FeSi2 (Cmce) | r2SCAN+D3 | net moment: 0.00 μB/atom
rhombohedral titanium(III) fluoride | r²SCAN | energy of formation: -3.67 eV/atom; vs observed: formation enthalpy = -1412.1 kJ/mol, or -3.6589 eV/atom (298 K)
D022 vanadium trialuminide | r2SCAN+rVV10 | volume: 14.4 Å³/atom
samarium orthophosphate (SmPO4) (P2_1/c) | revPBE+D3 | energy of formation: -2.96 eV/atom; vs observed: formation enthalpy = -1966 kJ/mol (monazite, powder, 298.15 K, high temperature drop solution calorimetry)
Cs2HfF6 (P-3m1) | SCAN (remark: without LO-TO splitting) | top optical phonon: 596 cm-1
zinc dibromide (ZnBr2) (I4_1/acd) | HSE06 (remark: it relaxed far from the starting structure) | calculated least direct gap: 4.82 eV
monoclinic tungsten dioxide | r2SCANh | net moment: 0.00 μB/atom
Ti5Ge3 (P6_3/mcm) | B3LYP | spin moment of Ti: 0.00 μB
tetragonal bismuth oxide iodide | revPBE+D3 | volume: 23.9 Å³/atom; vs observed: volume = 24.16 Å³/atom (diffraction)
calcium metagermanate perovskite (Pnma) | r2SCANh | calculated band gap: 3.82 eV
vysotskite (palladium(II) sulfide) | PBE | energy of formation: -0.38 eV/atom; vs observed: formation enthalpy = -75 kJ/mol, or -0.389 eV/atom
farringtonite trimagnesium phosphate | r²SCAN | energy of formation: -2.87 eV/atom; vs observed: formation enthalpy = -2.9858 eV/atom (farringtonite, 298.15 K)